ZnGeN₂ (R3m, no. 160), +0.8% biaxial strain in the (0001) plane by DFT (PBE) → lowest Γ-point phonon frequency excluding acoustic modes (imaginary reported as negative) 123.4 cm-1
B1 GaN by WC → volume per atom 9.6 A^3/atom [lab value: GaN (P63mc): volume = 11.52 Å³/atom (diffraction)]